Calculations on Cu2MgBaP2 (No. 164) ((11-20) in-plane biaxial strain of +0.5%) with PET-MAD-S 1.6 (machine-learned potential) yield a mean atomic volume of 18.7 Å^3/atom.
With DFT (PBEsol), we obtain for ordered MgSe0.5Te0.5 (No. 166) ((0001) in-plane biaxial strain of -2.4%) a mean atomic volume of 22.2 Å^3/atom.
With SOGGA, we obtain for Zn3Au2Rh (No. 123) a mean atomic volume of 14.4 Å^3/atom.
Calculations on BiTlK2I4Br2 (No. 1) with DFT (PBEsol) yield a mean atomic volume of 43.0 Å^3/atom.
In the lab, ZnGeP2 (I-42d) shows a volume of 20.05 Å³/atom (diffraction). With r2SCAN+SOC, we obtain for ZnGeP2 (No. 21) a mean atomic volume of 19.9 Å^3/atom.
With HSE06 hybrid DFT, we obtain for In5YMg2O2 (No. 139) a mean atomic volume of 23.1 Å^3/atom.
Calculations on Pb2CsFrF6 (No. 225) with r2SCAN+rVV10 yield a mean atomic volume of 22.3 Å^3/atom.
With DFT (PBEsol), we obtain for ZnCuNiMg (No. 216) (P = 2.5 GPa) a mean atomic volume of 12.6 Å^3/atom.
Calculations on Cu2CdSiSe4 (Pmn21) (+2% uniaxial strain along [100]) with r2SCAN meta-GGA yield a mean atomic volume of 22.6 Å^3/atom.
Calculations on TiNa2K2Te4 (No. 21) ((100) in-plane biaxial strain of -1%) with HISS yield a mean atomic volume of 41.5 Å^3/atom.
With PET-OMAD-S (machine-learned potential), we obtain for Ga3B2P3Sb2 (No. 160) ((0001) in-plane biaxial strain of +0.5%) a mean atomic volume of 19.3 Å^3/atom.
With DFT-LDA, we obtain for A15 Mo3Ge (No. 223) a mean atomic volume of 14.5 Å^3/atom.
Calculations on Cd5MgTe6 (No. 156) with r2SCAN meta-GGA yield a mean atomic volume of 35.0 Å^3/atom.
Calculations on Ti2ZrNb3N6 (No. 123) with HSE06 hybrid DFT yield a mean atomic volume of 10.4 Å^3/atom.
With HSE06+D3(BJ), we obtain for ScBiSb2S6 (No. 160) a mean atomic volume of 22.8 Å^3/atom.
Calculations on AgPdN2 (No. 194) with DFT-LDA yield a mean atomic volume of 12.0 Å^3/atom.